Calculated properties

We ran PET-OMat-S (machine-learned potential) on tetragonal Mg2ScAg [I4/mmm, No. 139] and found that its incompressibility is 52 GPa.
We ran r²SCAN+D3(BJ) on C17H22O5S [P1] (at 3 GPa) and found that its cell volume per atom is 8 A^3/atom. Experimentally, C17H22O5S (P1) at ambient pressure has a volume of 9.11 Å³/atom (100 K, diffraction).
When SbAl4PAs4 [Imm2] is calculated with r²SCAN-L, the DOS within ~0.2 eV of E_F is 0.214 states/eV per atom.
We ran DFT-PBEsol on tetragonal Fe3CoPtNi [P4mm, No. 99] and found that its DOS within ~0.2 eV of E_F is 0.970 states/eV per atom, its spin polarisation in the vicinity of the Fermi level is -63.81 % and its maximum site-projected spin moment is 2.745 μ_B.
When antifluorite Li2S [Fm-3m] is calculated with GW (G₀W₀@PBE), the calculated energy band gap is 5.1 eV.
When trigonal Hf3TiP4 [P-3m1, No. 164] is calculated with DFT-PBEsol, the DOS within ~0.4 eV of E_F is 0.301 states/eV per atom and the configurational energy (P3m1 ordering taken as zero) is 2.738 meV/atom.
When rhombohedral MgZnSn2O6 [R3, No. 146] (in the ZnCdSn2O6 lattice) is calculated with DFT (r2SCAN), the electron effective mass m* is 0.24 m₀.
When monoclinic XeC2O4F2 [C2/m, No. 12] is calculated with DFT (LDA), the cell volume per atom is 15 A^3/atom.
When ZnHf4In5 [P4/mmm] is calculated with MACE-MPA-0 (machine-learned potential), the frequency of the lowest Γ-point optical mode (negative values denote imaginary frequencies) is 17.69 cm-1.
We ran DFT (r2SCAN) on tetragonal Mn3Ta5 [P4/mmm, No. 123] and found that its cell volume per atom is 15 A^3/atom.
We ran DFT (r2SCAN) on CdHfO3 [R-3] and found that its heat of formation is -2.8 eV per atom.
We ran hybrid DFT (HSE06) on hexagonal Sc3Ir2Ag3 [P-62m, No. 189] (remark: without LO-TO splitting) and found that its top zone-centre optical mode is 283 cm-1.